DFT results

Within r2SCAN meta-GGA, La$_2$ZnCdSi$_2$ [No. 7] (2 + 2 superlattice) is found to have a formation energy from the elements of -0.6 eV/atom.

A sheet of VSe$_2$H (two layers, parallel, Se over Se) was studied in TASK, where its E$_{vac}$ − E$_{CBM}$ equals 4.1 eV.

Within PET-MAD-S 1.6 (machine-learned potential), ordered Zr$_{0.5}$Ti$_{0.5}$S [No. 51] (1 + 1 superlattice) is found to have a modulus of rigidity (Hill average) of 83.80 GPa, an isotropic Young's modulus in the Voigt–Reuss–Hill (VRH) scheme of 205.3 GPa, a ν$_{VRH}$ of 0.225, a polycrystalline longitudinal sound velocity of 6.793 km s⁻¹, a polycrystalline shear wave velocity of 4.046 km s⁻¹ and a Debye temperature (elastic) of 524.0 K.

Within PBEsol+DMFT, TaTi [No. 47] (1 + 1 superlattice) is found to have a maximum long-time d-shell magnetic moment in the paramagnetic phase of 0.309 Bohr magnetons, a largest instantaneous d-shell moment m$_{inst}$ of 1.648 Bohr magnetons and a QP mass enhancement of 1.171.

Within r2SCAN meta-GGA, Mn3Fe3Co2 [Pmm2] (1 + 1 superlattice) (remark: doubtful: the average over energy may be far from the value at the Fermi level itself, and can even change the other way) is found to have a DOS near E$_F$ (about ±0.4 eV) of 1.057 states/eV per atom.

Within HSE06 hybrid DFT, Fe2SiSe [Cmcm] is found to have a maximum local spin moment of 3.209 Bohr magnetons.

Within HSE06 hybrid DFT, MoWB$_2$O$_8$ [No. 81] (1 + 1 superlattice) (remark: doubtful) is found to have a calculated band gap E$_g$ of 0.3 eV.

Within HSEsol, Zr$_4$Ag [No. 139] is found to have a calculated band gap E$_g$ of 0.0 eV.

Within PET-OMat-S (machine-learned potential), Be4IrAl [F-43m] is found to have a ν$_{VRH}$ of 0.168, a polycrystalline longitudinal sound velocity of 7.414 km s⁻¹, a polycrystalline shear wave velocity of 4.682 km s⁻¹ and a Debye temperature (elastic) of 723.2 K.

LuScNAs [No. 10] (1 + 1 superlattice) was studied in r2SCAN meta-GGA, where its theoretical density equals 7.711 g/cc, its ⟨d$_{NN}$⟩ equals 2.470 Å, its cell parameter a equals 6.150 Å, its unit-cell edge length b equals 3.545 Å, its c-axis length equals 6.435 Å and its lattice angle β of the conventional cell equals 108.5 deg.

FeCoRuGe [No. 156] (3 + 3 superlattice) was studied in PET-OMat-S (machine-learned potential), where its formation energy from the elements equals -0.1 eV/atom.

MnFeNi$_4$GaSi [No. 123] (1 + 1 superlattice) was studied in mBEEF, where its calculated band gap E$_g$ equals 0.0 eV.

Within DFT (PBEsol), Ir$_3$Ge$_2$ [No. 164] is found to have a DOS near E$_F$ (about ±0.4 eV) of 0.256 states/eV per atom.

Within DFT (PBEsol), MgZnC [No. 129] (1 + 1 superlattice) (remark: doubtful) is found to have a static ε$_r$ of 37.

Within DFT (PBEsol), CsKGa$_2$Pb$_2$ [No. 99] is found to have a cell volume per atom of 34 Å^3/atom.

Within r2SCAN meta-GGA, HfBiSb [No. 129] (1 + 1 superlattice) is found to have a formation energy from the elements of -0.2 eV/atom.

Within DFT-LDA, PdTeSe [No. 156] (1 + 1 superlattice) is found to have a DOS near E$_F$ (about ±0.4 eV) of 0.436 states/eV per atom.

Within DFT-LDA, MoWFe$_2$Pt$_4$ [No. 123] (1 + 1 superlattice) is found to have a single-crystal elastic constant C13 of 199.4 GPa, a single-crystal elastic constant C33 of 435.9 GPa, a single-crystal elastic constant C44 of 170.2 GPa, a maximum local spin moment of 2.790 Bohr magnetons, an orbital magnetic moment of the most magnetic element of 0.066 Bohr magnetons and a ν$_{VRH}$ of 0.276.

Within HSE06 hybrid DFT, MnVFeSi [No. 216] (1 + 1 superlattice) (remark: not the ground state; doubtful: it includes the strain energy of another functional's geometry) is found to have a formation energy from the elements of -0.1 eV/atom.

Within r2SCAN meta-GGA, Pt$_2$B [No. 58] is found to have a Debye temperature (elastic) of 279.4 K.

ordered Si$_{0.5}$Ge$_{0.5}$S$_2$ [No. 164] (1 + 1 superlattice) was studied in rVV10, where its cell volume per atom equals 20 Å^3/atom.

Within HSE06 hybrid DFT, Rb$_2$Al$_2$AsP [No. 10] (1 + 1 superlattice) is found to have a cell volume per atom of 27 Å^3/atom.

ordered AlSe$_{0.5}$S$_{0.5}$ [No. 65] (1 + 1 superlattice) was studied in PET-OMAD-S (machine-learned potential), where its formation energy from the elements equals -0.7 eV/atom.

Within HSE06 hybrid DFT, Ta$_4$WRu$_3$ [No. 123] is found to have a B$_0$ of 275 GPa.

Cu2AlGaS4 [P2221] (2 + 2 superlattice) was studied in DFT (PBEsol), where its cell volume per atom equals 18 Å^3/atom.

A15 Nb$_3$Al [No. 223] was studied in HSE06 hybrid DFT, where its calculated band gap E$_g$ equals 0.0 eV. In experiments on Nb3Al (Pm-3n), the band gap is 0 eV (a metal, no gap).

Within WC, AgAuSnO$_2$ [No. 15] is found to have an average electron effective mass of 0.45 m₀.

Within GLLB-SC, CdZn$_5$Se$_3$S$_3$ [No. 146] (1 + 1 superlattice) is found to have a hole effective mass m$_h$* harmonically averaged over directions of 0.372 m₀.

Gd$_3$GaO [No. 221] was studied in HSE06 hybrid DFT (remark: doubtful: it includes the strain energy of another functional's geometry), where its formation energy from the elements equals -1.4 eV/atom.

Cr4CoNiB4 [Pmmm] (1 + 1 superlattice) was studied in DFT (PBEsol), where its formation energy from the elements equals -0.4 eV/atom.

BaPbTi2O6 [P4mm] (1 + 1 superlattice) was studied in DD-PBE0, where its median energy of optical excitations equals 7.615 eV.

Within DFT (PBEsol), TaNbCo$_3$Ru [No. 13] (2 + 2 superlattice) is found to have an average bond length from Ta to its 16 closest atoms of 2.837 Å and an average bond length from Nb to its 16 closest atoms of 2.842 Å.